Simulation summary

We ran PET-OMAD-S (machine-learned potential) on KTaO<sub>3</sub> (space group Pm-3m, #221) (under an applied pressure of 2 GPa) and found that its volume is 12.5 Å³/atom. Experiment gives KTaO3 (Pm-3m) at ambient pressure a volume of 12.69 Å³/atom (298 K, diffraction).

When wurtzite ZnS (space group P63mc) is calculated with DFT (LDA), the volume is 18.7 Å³/atom. When ZnS (P63mc) is measured, the volume is 19.81 Å³/atom (diffraction).

When C15 LaPt2 (space group Fd-3m) is calculated with PET-OMat-S (machine-learned potential), the volume is 20.2 Å³/atom. As measured, it has a volume of 19.58 Å³/atom (diffraction).

When cubic ReO3 (space group Pm-3m) (-1% biaxial strain in the (111) plane) is calculated with SevenNet-0 (machine-learned potential), the volume is 13.5 Å³/atom. Experiment gives unstrained ReO3 (Pm-3m) a volume of 13.02 Å³/atom (diffraction).

When zinc-blende GaP is calculated with DFT-PBE, the volume is 21.3 Å³/atom. Measurements on it find a volume of 20.24 Å³/atom (diffraction).

When RhSe<sub>2</sub> (space group P4<sub>2</sub>/mnm, #136) is calculated with DFT-PBE, the volume is 21.8 Å³/atom. In the lab, RhSe2 (Pa-3) shows a volume of 17.84 Å³/atom (diffraction).

When In<sub>2</sub>GaN<sub>3</sub> (space group P-3m1, #164) (+2% (0001) biaxial strain) is calculated with GFN1-xTB (tight binding), the volume is 13.4 Å³/atom.

We ran PET-MAD-S 1.6 (machine-learned potential) on HfNbC<sub>2</sub> (space group P4/mmm, #123) and found that its volume is 11.8 Å³/atom.

When hexagonal close-packed Zr (-1% (0001) biaxial strain) is calculated with DFT-r2SCAN, the volume is 23.2 Å³/atom. As measured, unstrained Zr (P63/mmc) has a volume of 23.28 Å³/atom (diffraction).

When LuPd<sub>2</sub>Si<sub>2</sub> (space group I4/mmm, #139) is calculated with PET-OMAD-S (machine-learned potential), the volume is 16.3 Å³/atom.

When Ga<sub>3</sub>AlP<sub>4</sub> (space group P-4m2, #115) is calculated with GFN1-xTB (tight binding), the volume is 22.2 Å³/atom.

When NaAlSi (space group P4/nmm, #129) is calculated with DFT-PBEsol, the volume is 20.5 Å³/atom. Experiment gives it a volume of 21.03 Å³/atom (diffraction).

We ran DFT-PBEsol on zinc-blende CdSe (space group F-43m) (at 4.5 GPa) and found that its volume is 26.3 Å³/atom. In the lab, CdSe (P63mc) at ambient pressure shows a volume of 28.05 Å³/atom (diffraction).

When 3C-Ag is calculated with PET-OMAD-S (machine-learned potential), the volume is 16.6 Å³/atom. Measurements on Ag (Fm-3m) find a volume of 17.05 Å³/atom (293 K, diffraction).

We ran DFT-PBEsol on zinc-blende CdTe and found that its volume is 34.2 Å³/atom. Experimentally, it has a volume of 34.01 Å³/atom (diffraction).

We ran PET-OMAD-S (machine-learned potential) on NbO (space group Pm-3m, #221) (under an applied pressure of 3 GPa) and found that its volume is 12.1 Å³/atom. Experiment gives NbO (Pm-3m) at ambient pressure a volume of 12.44 Å³/atom (diffraction).

We ran DFT-PBEsol on LaSBr (space group P4/nmm, #129) and found that its volume is 25.0 Å³/atom.

When calcite CaCO<sub>3</sub> (+0.8% (0001) biaxial strain) is calculated with PET-OMAD-S (machine-learned potential), the volume is 12.2 Å³/atom. As measured, unstrained CaCO3 (R-3c) has a volume of 12.20 Å³/atom (diffraction).

When cubic K<sub>2</sub>SiF<sub>6</sub> (space group Fm-3m, #225) is calculated with DFT-r2SCAN, the volume is 14.3 Å³/atom. Measurements on it find a volume of 14.47 Å³/atom (diffraction).

We ran DFT-PBEsol on wurtzite AlP and found that its volume is 20.5 Å³/atom.

We ran DFT-PBEsol on CdZnTe<sub>2</sub> (space group P3m1, #156) and found that its volume is 31.0 Å³/atom.

When ZrSiC2 (space group P3m1) is calculated with DFT-PBEsol, the volume is 13.1 Å³/atom.

When wurtzite BP (space group P6<sub>3</sub>mc, #186) is calculated with PET-OMat-S+D3(BJ) (machine-learned potential), the volume is 11.4 Å³/atom. Measurements on BP (F-43m) find a volume of 11.68 Å³/atom (diffraction).

We ran PET-OMAD-S+D3(BJ) (machine-learned potential) on ZnSiN<sub>2</sub> (space group P3m1, #156) and found that its volume is 10.3 Å³/atom.